DFT results

Y$_{4}$Se$_{3}$ in R-3m | r2SCAN meta-GGA | mean atomic volume 25.9 Å3/atom
delafossite LuAgO$_{2}$ in R-3m, uniaxial strain ε = +1.5% along [11-20] | optB88-vdW | energy relative to the unstrained structure 1.433 meV/atom | uniaxial stress (tension positive) 2.094 GPa
TaVCN in Pmm2, at 4 GPa | DFT (PBEsol) | average DOS within approximately ±0.2 eV of the Fermi level 0.715 states/eV per atom | Fermi velocity averaged over the Fermi surface 2.652 10⁵ m/s
wurtzite gallium arsenide, uniaxial strain ε = -1.6% along [1-100] | DFT (PBEsol) | lowest optical-branch frequency at the BZ center (negative for an imaginary mode) 52.05 cm^-1
NaCl-type calcium selenide | DFT (PBEsol) (remark: without LO-TO splitting) | maximum zone-center phonon frequency (no LO-TO splitting) 182 cm^-1; vs measured: highest zone-centre phonon 168 cm⁻¹ (single crystal, infrared reflection)
PdPtCo$_{2}$O$_{4}$ in C2/m | DFT (PBEsol) | mean atomic volume 10.1 Å3/atom
Bi$_{5}$SbSeTe$_{8}$, nanosheet, isotropic in-plane strain of -1% | DFT (PBEsol) | conduction-band effective mass 0.10 m_e
Ga$_{2}$Al$_{2}$SbPAs$_{2}$ in Ama2 | r2SCAN meta-GGA | directional harmonic mean hole mass ⟨1/m$_{h}$*⟩⁻¹ 0.201 m_e | energy relative to the ordered Fmm2 structure 11.85 meV/atom
ZnSiPAs in R3m, under biaxial strain of -1% in the (0001) plane | vdW-DF-cx | mean atomic volume 20.5 Å3/atom
TaWC in P3m1 | DFT (PBE) | ΔE$_{f}$ -0.37 eV/atom
SiGe in P3m1, under biaxial strain of +1.5% in the (11-20) plane | GFN1-xTB (tight binding) | mean atomic volume 23.6 Å3/atom
La$_{4}$Zr$_{3}$O$_{12}$ in R-3 | MACE-MPA-0 (machine-learned potential) (remark: without LO-TO splitting) | maximum zone-center phonon frequency (no LO-TO splitting) 696 cm^-1
Mn$_{2}$YNbO$_{6}$ in Cc | DFT (PBE) (remark: doubtful) | conduction-band effective mass 5.57 m_e
zirconium disulfide, nanosheet, uniaxial ε = +4% along the shortest lattice translation | r²SCAN+rVV10 | ionization potential (IP) 6.78 eV
Ni$_{5}$S$_{8}$ in C2/m, under biaxial strain of +1% in the (001) plane | MACE-MPA-0 (machine-learned potential) | energy relative to the unstrained structure 1.242 meV/atom | mean biaxial stress (tension positive) 1.241 GPa
Na$_{3}$Ag$_{3}$CoO$_{4}$ in P6$_{3}$mc | PBE+U | mean atomic volume 14.3 Å3/atom